Within r2SCAN meta-GGA, neutral V_{Cr} in spinel cadmium chromium selenide (28-atom host supercell, chemical potentials taken from the elemental phases) is found to have a ΔEf of 4.4 eV.
Within r2SCAN meta-GGA, the (110) surface plane of chalcopyrite copper aluminum disulfide in I4̄2d (7.4 Å thick) is found to have a surface energy of 0.6 J/m2.
Within r2SCAN+D3(BJ), the (010) surface plane of Ga₂AlAs₃ in Imm2 (18.3 Å thick) is found to have an E_vac − E_CBM of 4.1 eV.
2H-copper gallium oxide was studied in DFT (PBEsol), where its E_form equals -1.4 eV per atom.
Within DFT (PBE), L12 lanthanum tristannide in Pm3̄m is found to have a lattice constant a of 4.815 Å, a ρ of 7.366 g cm⁻³, a mean distance to the closest neighbouring atom of 3.404 Å and a mean bond length at the Sn site for 12-fold coordination of 3.404 Å. In the lab, LaSn3 (Pm-3m) shows a = 4.774 Å (quoted from Gambino et al.).
Mg_{Al} in 3R-silver aluminate (substitution level 1/7) was studied in MACE-MPA-0 (machine-learned potential), where its energy of substitution equals 2.1 eV.
TiNb₃Al₂C₂ in P3m1 was studied in DFT (PBE), where its lattice constant a equals 3.095 Å and its c-axis length equals 13.94 Å.
Within revPBE, the (112̄0) surface plane of CsRbI₂ in R3̄m (13.5 Å thick) is found to have an E_vac − E_CBM of 1.0 eV.
Within DFT (PBEsol), neutral V_{Ge} (site 4 of 6) in Sn₅SiGe₆ in P3m1 (36-site supercell) is found to have a max. atomic spin moment ms of 0.000 μ_B.
Within DFT (PBE), the (112̄0) surface plane of Ti₂CN in R3̄m (9.1 Å thick) is found to have a work function φ of 3.6 eV.
Within PET-OMAD-S (machine-learned potential), the (10-10) surface of 4H-SiC in P63mc (5.3 Å film, hydrogen-capped) is found to have a surface energy referenced to the bulk and molecular H₂ of -0.030 J/m2.
Within PET-OMat-S (machine-learned potential), Pb₅Se₄Te in R3̄m is found to have a bulk modulus K of 43 GPa.
The (010) surface of Na2SeO4 in Fddd (5.2 Å film) was studied in vdW-DF-cx, where its E_vac − E_CBM equals 3.0 eV.
Within DFT-LDA, WMoO₆ in P4mm is found to have a lattice constant a of 5.273 Å and a c-axis length of 3.907 Å.
Hf_{Ti} in L12 TiPd₃ (substitution level 1/8) was studied in DFT (PBE), where its electronic density of states near the Fermi level (within about 0.4 eV) equals 0.347 states/eV per atom.
Within WC, Al₄Sb₂AsP in P4̄2m is found to have an average volume per atom of 26 Å^3/atom.